1. TaNbSi in P3m1: r²SCAN elastic Debye temperature 268.0 K
2. ZrVN2 in R-3m: GGA-PBEsol elastic Debye temperature 744.0 K
3. Ga2AlN3 in I-4m2: GGA-PBEsol elastic Debye temperature 680.1 K
4. C49 TiSi2: GGA-PBEsol elastic Debye temperature 723.5 K; vs experiment: TiSi2 (Fddd): Debye temperature 727 K (single crystal, from elastic constants, Hill average of Nakamura's measured single-crystal elastic constants)
5. BaS3 in P-421m: GGA-PBEsol elastic Debye temperature 289.5 K
6. PtAlCu2 in I-4m2: GGA-PBEsol elastic Debye temperature 324.6 K
7. TiRhAl2 in P4/mmm: r²SCAN elastic Debye temperature 484.1 K
8. Hf4CN3 in Pm-3m: GGA-PBEsol elastic Debye temperature 537.2 K
9. TiMo2Al in P4/mmm: GGA-PBEsol elastic Debye temperature 437.0 K
10. Sc4S3N in Pm-3m: PET-OMAD-S (machine-learned potential) elastic Debye temperature 587.5 K
11. CaMg3O4 in Pm-3m: GGA-PBE elastic Debye temperature 803.1 K
12. rock-salt ScSb in Fm-3m: GGA-PBE elastic Debye temperature 289.4 K